First-principles data

GeSn2N4 in Pm, no. 6 | HSE06@PBE | calculated smallest direct gap: 1.678 eV
Ba2HfZrO6 in P4/mmm, no. 123, -1.5% strain applied along the [110] axis | SevenNet-0 (machine-learned potential) | E(ε) − E(0): 2.448 meV atom⁻¹ | applied uniaxial stress (σ > 0 for tension): -3.460 GPa
cadmium metasilicate (CdSiO3) in Cm, no. 8 | MACE-MPA-0 (machine-learned potential) | volume: 12.5 Å³/atom; vs measured: CdSiO3 (P21/c): volume 12.62 Å³/atom (293 K, diffraction)
In5Al2N7 in R-3m, no. 166 | DFT (PBE) | direction-averaged hole mass m_h (harmonic mean): 0.709 m_0
Pt3TeS2Se3, sheet, +1% biaxial strain in its plane | MACE-MPA-0 (machine-learned potential) | E(ε) − E(0): 2.022 meV atom⁻¹ | mean in-plane 2D stress (positive = tensile): 0.811 N/m
HfNbTi2Si4 in Pmmm, no. 47, ε_biax = +1.5% in the (100) plane | DFT (PBEsol) | cell parameter a: 3.573 angstrom | lattice parameter b: 4.523 angstrom | c-axis lattice parameter: 7.685 angstrom | mass per unit volume: 6.411 g/cm3 | average nearest-neighbor distance: 2.597 angstrom | distance from hafnium to the closest atom in its first coordination shell: 2.691 angstrom
CuAg3Cl4 in P-43m, no. 215 | DFT (PBE) | calculated smallest direct gap: 0.475 eV
TiMoSi in F-43m, no. 216 | DFT (r2SCAN) | heat of formation: 0.33 eV atom⁻¹
ordered InP0.5As0.5 in Cm, no. 8, ε_biax = +1.6% in the (001) plane | TPSS (remark: doubtful: the gap is so narrow that the bands may be crossed or inverted) | calculated smallest direct gap: 0.096 eV
molybdenum phosphide (MoP) in I41md, no. 109, in the unit cell of TaP | PET-OMat-S (machine-learned potential) | arithmetic mean of the Voigt and Reuss shear moduli: 87.37 GPa | E_Hill: 216.0 GPa | elastic stiffness constant C11: 248.6 GPa | elastic stiffness constant C12: 87.48 GPa | elastic stiffness constant C13: 83.37 GPa | elastic stiffness constant C33: 224.0 GPa
tausonite (strontium titanate), initial space group: Pm-3m | PBE0 | calculated smallest direct gap: 4.532 eV; vs measured: smallest direct gap 3.85 eV (spectroscopic ellipsometry at room temperature)
ordered HgS0.5Se0.5 in R-3m, no. 166 | MACE-MPA-0 (machine-learned potential) | heat of formation: -0.01 eV atom⁻¹
SnSi11 in C222, no. 21 | GFN1-xTB (tight binding) | volume: 17.2 Å³/atom
Ni4Zn in R-3m, no. 166, -0.8% strain applied along the [0001] axis | DFT (PBE) | volume: 11.3 Å³/atom
InGaPAs in P3m1, no. 156, ε_biax = +2.4% in the (0001) plane | hybrid DFT (HSE06) | calculated bandgap energy: 0.52 eV
orthorhombic samarium barium copper oxide | DFT (PBEsol) | cell parameter a: 3.803 angstrom | lattice parameter b: 3.875 angstrom | c-axis lattice parameter: 11.53 angstrom | mass per unit volume: 7.110 g/cm3 | average nearest-neighbor distance: 2.073 angstrom | distance from samarium to the closest atom in its first coordination shell: 2.395 angstrom; vs measured: a = 3.85, b = 3.906, c = 11.734 Å (diffraction, on the paper's own axes)
Al2BN3 in P63mc, no. 186, at 4 GPa | DFT (r2SCAN) | cell parameter a: 2.932 angstrom | c-axis lattice parameter: 14.23 angstrom | mass per unit volume: 3.348 g/cm3 | average nearest-neighbor distance: 1.710 angstrom | distance from nitrogen to the closest atom in its first coordination shell: 1.511 angstrom | longest N bond length in the first coordination shell: 1.881 angstrom
ZrSi3Ge4 in Cm, no. 8 | DFT (PBE) | density of states within about 0.2 eV of the Fermi energy: 0.212 states/eV per atom
HfZrGe2O8 in P2, no. 3, in the unit cell of HfZrTi2O8 | PBEsol+U | calculated smallest direct gap: 2.916 eV
ZrW3Si8 in Cm, no. 8 | SevenNet-l3i5 (machine-learned potential) (remark: doubtful: it relaxed to a cell whose proportions differ from the given one's by over 8%) | volume: 14.7 Å³/atom
MoVS4, sheet, -0.8% uniaxial strain in its plane, at right angles to a shortest lattice vector | DFT (PBEsol) | work function Φ: 5.95 eV
ZrTa2TiSi4 in Pmm2, no. 25, +1.5% strain applied along the [010] axis | DFT (r2SCAN) | density of states within about 0.2 eV of the Fermi energy: 0.498 states/eV per atom
tellurium (Te) in Pm-3m, no. 221, at 3 GPa | LDA+SOC | density of states within about 0.2 eV of the Fermi energy: 0.543 states/eV per atom
PbIrPAs in P3m1, +1% biaxial strain in the (0001) plane | DFT (r2SCAN) | cell parameter a: 3.768 angstrom | c-axis lattice parameter: 8.272 angstrom | mass per unit volume: 8.251 g/cm3 | average nearest-neighbor distance: 2.425 angstrom | distance from phosphorus to the closest atom in its first coordination shell: 2.259 angstrom | longest P bond length in the first coordination shell: 2.259 angstrom
Hf3ZrSe8 in P-1 | rev-vdW-DF2 | effective mass of electrons: 0.45 m_0
HgCd4S3Se2 in R3m, no. 160 | Stillinger-Weber (force field) | arithmetic mean of the Voigt and Reuss shear moduli: 33.57 GPa | E_Hill: 84.44 GPa | elastic stiffness constant C11: 105.6 GPa | elastic stiffness constant C12: 35.17 GPa | elastic stiffness constant C13: 32.68 GPa | elastic stiffness constant C33: 110.3 GPa
Ti4CrFe2Ni in R3m, no. 160 | DFT (PBE) | heat of formation: -0.29 eV atom⁻¹
SrCaGa2H2F8 in I4/mmm, no. 139, biaxially strained by +2% in the (100) plane, cell otherwise fixed | DFT (PBEsol) (remark: doubtful) | E(ε) − E(0): 4.747 meV atom⁻¹
KNaO in F-43m, at 5 GPa | DFT (r2SCAN) | volume: 16.4 Å³/atom
ordered Sn0.5Ge0.5 in P63mc, no. 186 | DFT (r2SCAN) (remark: doubtful: it includes the strain energy of another functional's geometry) | ΔE (vs. R3m phase): -61.78 meV atom⁻¹
ordered Sn0.5Si0.5O2 in F-43m, no. 216 | PET-MAD-S 1.6+D3(BJ) (machine-learned potential) | volume: 22.1 Å³/atom
tetragonal diplatinum silicide, +2.4% strain applied along the [100] axis | CHGNet 0.3.0 (machine-learned potential) (remark: without LO-TO splitting) | top zone-centre optical mode: 207 cm-1